Computed values

PBEsol predicts that NaRb₂SbO₄ [I4̄] (lattice fixed to that of K₂NaSbO₄) has a bulk modulus of 43 GPa.
LDA predicts that Co₅Cu [Cmmm] (biaxially strained by +0.75% in the (100) plane) has a density of states within about 0.2 eV of the Fermi level of 1.131 states/eV per atom, a spin polarisation near the Fermi level of -70.25 % and a largest spin moment on one atom of 1.620 μB.
PBEsol gives InGaSSe [Pmn21] (+2% biaxial strain in the (001) plane) (remark: doubtful: it relaxed to a cell whose proportions differ from the given one's by over 8%) a mean electron mass of 0.24 m_e.
MS0 predicts that NiAs-type BaO (lattice fixed to that of RaO) has a hole mass (harmonic mean over directions) of 0.937 m_e and a median energy of the optical transitions of 7.556 eV.
In experiments on ScP (Fm-3m), the formation enthalpy is -343 kJ/mol (298 K, Knudsen effusion at 1767-2209 K). HSE06 predicts that ScP [P6₃/mmc] (input structure: wurtzite (B4)) (remark: doubtful: it includes the strain energy of another functional's geometry) has an energy of formation of -1.46 eV/atom.
LDA predicts that TaLi₇O₆ [R3] (biaxially strained by -0.5% in the (101̄0) plane) (remark: doubtful: the differences between the cells may be largely numerical noise or rounding) has a hole mass (harmonic mean over directions) of 1.164 m_e.
r²SCAN predicts that SnAlPt₂Ca [P4/nmm] has an energy of formation of -0.93 eV/atom.
r²SCAN predicts that Ga₄Zr₃ [Immm] has a volume of 18.6 Å³/atom.
CAM-B3LYP gives ordered CdMnS₀.₅Se₁.₅ [P1] (ε = +2.4% along [001], all other strain components zero) a net moment of 0.00 μB/atom.
rev-vdW-DF2 predicts that InGa7Se7S [P3m1] (at 6 GPa) has a hole mass (harmonic mean over directions) of 0.209 m_e.
r²SCAN predicts that Bi₄Rh₃CoP₄ [P1] (biaxially strained by -1% in the (100) plane) has a lattice constant a of 6.296 Å, a lattice constant b of 6.269 Å, a lattice constant c of 6.295 Å, a density of 9.698 g/cm³, a mean distance to the nearest neighbour of 2.406 Å and a shortest distance from P to its first shell of neighbours of 2.233 Å.
r2SCAN+rVV10 gives Ni₅CoFeMn [Amm2] a net moment of 1.46 μB/atom.